Computed values

crystal & space group & system & experimental value & functional & remark & result \\
\hline
W3MoS7Te & Cm & sheet, 1 layer & - & PBE0@PBE & - & calculated E$_g$^dir 2.927 eV \\
Pd$_4$TiTe$_6$Se$_4$ & No. 156 & - & - & r2SCAN+rVV10 & - & DOS near E$_F$ (about ±0.4 eV) 0.455 states/eV per atom \\
SnSSe & No. 156 & neutral sulfur-on-selenium antisite (site 2 of 2), supercell size: 24 atoms & - & PBE+D3(BJ) & - & mean radial displacement of the defect's first coordination shell (positive outward) -0.019 Å; largest atomic shift in the host crystal 0.021 Å \\
2H-SnS2 & P-3m1 & sheet, 2 layers & SnS2 (P-3m1): ionisation energy 6.44 eV (single crystal, 300 K, slight surface contamination, possible band bending, XPS) & HSE06 hybrid DFT & - & ionization potential (IP) 7.3 eV \\
low-temperature Sn$_2$Ni$_3$(100) & - & 10.6 Å thick layer & - & r2SCAN meta-GGA & doubtful: it includes the strain energy of another functional's geometry & specific surface energy 1.5 J/m² \\
Cd5S2SeTe2 & Cm & neutral Se-on-Te antisite (site 1 of 2), 30-atom cell & - & PBEsol0 & - & calculated widest band gap in the vicinity of the Fermi level 1.407 eV; calculated energy gap between occupied and unoccupied states 1.407 eV \\
B20 nickel monosilicide(001) & No. 198 & 4.5 Å thick layer & NiSi (Pnma): work function 4.82 eV & DFT (PBE) & - & work function Φ 4.7 eV \\
SnGeSe4 & - & In substituting for Ge in a sheet, 25% In & - & DFT (PBE) & - & work function Φ 5.9 eV \\
ordered Ta$_{1.5}$Nb$_{1.5}$CB$_2$ & No. 164 & - & - & DFT (PBEsol) & - & DOS near E$_F$ (about ±0.4 eV) 0.316 states/eV per atom \\
ordered Cd$_{0.2}$Hg$_{0.8}$S$_{0.8}$Te$_{0.1}$Se$_{0.1}$ & No. 6 & - & - & DFT (PBEsol) & - & E$_f$ -0.2 eV/atom \\
orthorhombic HfNbZr$_{2}$O$_{8}$ & Fmm2, no. 42 & neutral Nb$_\text{Zr}$ defect, 24-atom cell & - & DFT (PBEsol) & doubtful: the average over energy may be far from the value at the Fermi level itself, and can even change the other way & DOS near E$_F$ (about ±0.4 eV) 0.401 states/eV per atom \\
germanium (Ge) & - & - & volume 22.63 Å³/atom (diffraction) & GFN1-xTB (tight binding) & - & volume 24 Å^3/atom \\